Calculations on C₇H₅ClO₂ (space group P2₁) with r2SCAN+D3(BJ) yield a formation energy from the elements of -0.3 eV/atom.

Calculations on Ba2OsN2 (space group I4/mmm) with r²SCAN yield a Debye temperature derived from elastic moduli of 227.8 K.

Calculations on NiCuLuBaO₅ (space group P4mm) with LDA yield a calculated band gap of 0.0 eV.

With r²SCAN, we obtain for W₃GeSi₅ (space group I4mm) a formation energy from the elements of -0.2 eV/atom.

With N12, we obtain for Sn₄C₂TeSe (space group P6̄m2) (remark: doubtful: it relaxed to a cell whose proportions differ from the given one's by over 8%) a mean density of states in a window of roughly ±0.2 eV centred on EF of 0.361 states/eV per atom.

With PET-OMat-S (machine-learned potential), we obtain for MnO₂ (space group Pnnm) a cell volume per atom of 10 Å^3/atom. When MnO2 (P42/mnm) is measured, the volume is 9.24 Å³/atom (diffraction).

With rVV10, we obtain for C₉H₉ClN₂O₂ (space group P1̄) (+2.4% biaxial strain in the (001) plane, other dimensions held) a harmonic mean of the directional hole effective masses of 2.834 mₑ, an E_strain of 1.048 meV atom⁻¹ and an average in-plane normal stress (+ tensile, − compressive) of 0.645 GPa.

Calculations on C6NH6Br3 (space group P21/m) (-3% biaxial strain in the (001) plane, other dimensions held) with rev-vdW-DF2 (remark: doubtful) yield a harmonic mean of the directional hole effective masses of 2.122 mₑ.

With PET-OMat-S (machine-learned potential), we obtain for TaRb₃Se₃Te (space group Cmc2₁) a formation energy from the elements of -1.1 eV/atom.

Calculations on Ti₂PbBaO₆ (space group Cm) with r²SCAN yield an average Pb-site bond length (12 nearest neighbors) of 2.834 Å.

Calculations on Ca₃GeO₅ (space group P4̄3m) with AM05 yield a cell volume per atom of 14 Å^3/atom.

With GGA-PBEsol, we obtain for Ga₃In₅P₄As₄ (space group Cm) (+1.5% biaxial strain in the (010) plane) a cell volume per atom of 25 Å^3/atom.

With GGA-PBEsol, we obtain for GaMo (space group I4₁/amd) a mean density of states in a window of roughly ±0.4 eV centred on EF of 0.715 states/eV per atom.

With HSE06+D3(BJ), we obtain for ReF₆ (space group R3̄) a cell volume per atom of 15 Å^3/atom.

With r²SCAN, we obtain for Rh₃Pu (space group Pm3̄m) (+3% biaxial strain in the (110) plane) a calculated band gap of 0.0 eV. As measured, unstrained Rh3Pu (AuCu3 type, Pm-3m) has a band gap of 0 eV (metallic, no gap).

Calculations on AuSe (space group C2/c) with PBEsol+D3(BJ) yield a mean density of states in a window of roughly ±0.4 eV centred on EF of 0.279 states/eV per atom.

Calculations on ordered C₂Te₀.₅S₂.₅ (space group Pc) (at 2 GPa) with r2SCAN+D3(BJ)-ATM+SOC yield a calculated min. direct gap of 0.995 eV.

With optB88-vdW, we obtain for SrHOCl (space group C2/m) a cell volume per atom of 19 Å^3/atom.

With MACE-MPA-0 (machine-learned potential), we obtain for Ti₇LaO₁₂ (space group Im3̄) a longitudinal wave velocity of the polycrystalline aggregate of 7.519 km s⁻¹, an aggregate shear-wave velocity VS of 3.001 km s⁻¹ and a Debye temperature derived from elastic moduli of 453.0 K.

Calculations on SrCa2In2As4 (space group P-1) (P-1 order) with GGA-PBEsol yield a volumetric mass density of 4.655 g/cm³, a mean NN distance of 2.725 Å, a cell length a of 7.363 Å, a cell parameter along the b axis of 8.472 Å and a c of 8.587 Å.

Calculations on InAlSc₂Te₆ (space group Cm) with LDA yield a mean density of states in a window of roughly ±0.2 eV centred on EF of 0.151 states/eV per atom.

Calculations on Cu₄PdU (space group F4̄3m) with r2SCAN0 (remark: doubtful) yield a calculated min. direct gap of 1.356 eV.

With HSE, we obtain for SnNb₃Te₆ (space group P6₃22) (remark: doubtful: it includes the strain energy of another functional's geometry) a formation energy from the elements of -0.5 eV/atom.

With r²SCAN, we obtain for MnBeS₂ (space group I4̄2d) (at 3 GPa) a dilatation ΔV/V of -3.618 %.